First-principles data

Task: estimate the DFT-HSE06 result for anticotunnite Li$_2$O.
Answer: calculated band gap 7.51 eV
In experiments on Li2O (Fm-3m), the band gap is 8.0 eV.

Task: estimate the DFT-r2SCAN result for the AgBa$_2$Cu (11$\bar{2}$0) surface (R3m) (4.6 Å thin film).
Answer: mean distance to the nearest neighbour 2.880 Å, distance between the film's outermost nuclei 2.491 Å and shortest distance between two atoms 2.570 Å

Q: What does DFT-PBEsol give for the GaGePt (110) surface (F$\bar{4}$3m) (6.3 Å thin film)?
A: The surface energy is 1.09 J/m².

Task: estimate the MS-PBEl result for neutral H at an interstitial site in Al$_2$NY$_6$ (Fm$\bar{3}$m) (36-site supercell).
Answer: density of states within about 0.4 eV of the Fermi level 0.762 states/eV per atom